Task: estimate the GW (G0W0 from PBE) result for BN (boron nitride) (No. 194) (+2% (0001) biaxial strain).
Answer: calculated Eg (direct) 5.077 eV
Measurements on BN (hexagonal (layered), P63/mmc) find a smallest direct gap of 6.42 eV (film, 300 K, photocurrent excitation spectroscopy).

Q: What does HSE06@PBE give for SiO2 (silicon(IV) oxide) (No. 9) (-4.5% strain applied along the [100] axis)?
A: The calculated Eg (direct) is 7.435 eV.
In experiments on unstrained SiO2 (P42/mnm), the optical gap is 8.75 eV (single crystal, 290 K, optical absorption threshold).

Q: What does HSE06@PBE give for Ag2TaNbO6 (R-3)?
A: The calculated Eg (direct) is 3.554 eV.

Task: estimate the RPBE result for ordered MoS0.5Se1.5 (No. 156) (-1.5% (0001) biaxial strain).
Answer: calculated Eg (direct) 1.356 eV

Q: What does r2SCANh give for ordered PbHf0.5Ti0.5O3 (No. 99) (-1.5% (100) biaxial strain)?
A: The calculated Eg (direct) is 3.895 eV.

Task: estimate the hybrid DFT (HSE06) result for CuGaBr4 (No. 10) (keeping the CuGaCl4 lattice) (remark: doubtful: the step to a band edge, which was taken from another method's bands, may not hold here).
Answer: calculated Eg (direct) 1.495 eV

Q: What does DFT (PBEsol) give for RbO (P63/mmc)?
A: The calculated Eg (direct) is 2.290 eV.

Q: What does HSE06@PBE give for BeCd2PbSe4 (No. 25)?
A: The calculated Eg (direct) is 1.978 eV.